{"compound": "Zr4NiPt3Ge4", "space_group": "No. 6", "system": "-3% strain applied along the [010] axis", "method": "DFT-r2SCAN", "atomic volume [Å3/atom]": 17}
{"compound": "FePtPdCu", "space_group": "No. 119", "method": "MACE-MPA-0 (machine-learned potential)", "atomic volume [Å3/atom]": 14}
{"compound": "A15 Cr", "method": "DFT-PBEsol", "atomic volume [Å3/atom]": 11, "measured": "Cr (Im-3m): volume 11.99 Å³/atom (diffraction)"}
{"compound": "CrAu4Mg3", "space_group": "No. 139", "method": "DFT-PBEsol", "remark": "not the ground state", "atomic volume [Å3/atom]": 17}
{"compound": "ordered Mg0.25Zn0.75Pt", "space_group": "No. 139", "system": "-1.2% (100) biaxial strain", "method": "PET-OMAD-S (machine-learned potential)", "atomic volume [Å3/atom]": 14}
{"compound": "AgCu2Sn4", "space_group": "No. 12", "method": "HISS", "atomic volume [Å3/atom]": 21}
{"compound": "NbMoGa6", "space_group": "P4/mmm", "method": "DFT-PBEsol", "atomic volume [Å3/atom]": 15}
{"compound": "InGa5Al2As8", "space_group": "C2", "method": "DFT-PBEsol", "atomic volume [Å3/atom]": 23}
{"compound": "Hf3VCo4", "space_group": "No. 123", "method": "DFT-PBEsol", "atomic volume [Å3/atom]": 14}
{"compound": "Ge9Sn", "space_group": "I-4", "method": "OFR2", "atomic volume [Å3/atom]": 23}
{"compound": "Cd2Mg2Se3Te", "space_group": "P3m1", "method": "PET-MAD-S 1.6 (machine-learned potential)", "atomic volume [Å3/atom]": 29}
{"compound": "NbW", "space_group": "Amm2", "system": "-0.8% uniaxial strain along [001]", "method": "DFT-r2SCAN", "atomic volume [Å3/atom]": 17}
{"compound": "anatase-type SnO2", "space_group": "I41/amd", "method": "optB88-vdW", "atomic volume [Å3/atom]": 14, "measured": "SnO2 (P42/mnm): volume 11.92 Å³/atom (diffraction)"}
{"compound": "ordered In0.2Ga0.8Sb0.4As0.6", "space_group": "No. 44", "method": "DFT-r2SCAN", "atomic volume [Å3/atom]": 26}
{"compound": "BaSrLaTaO6", "space_group": "Cm", "system": "-1.5% uniaxial strain along [001]", "method": "DFT-PBEsol", "atomic volume [Å3/atom]": 15}
{"compound": "Mn3Al5", "space_group": "Cmmm", "system": "-1.5% biaxial strain in the (001) plane", "method": "DFT-PBEsol", "atomic volume [Å3/atom]": 13}